C4N5S3 (P21/c): calculated and measured properties

Volume: calculated: r²SCAN+rVV10 13.18 Å³/atom | experiment: 13.66 Å³/atom (293 K, diffraction)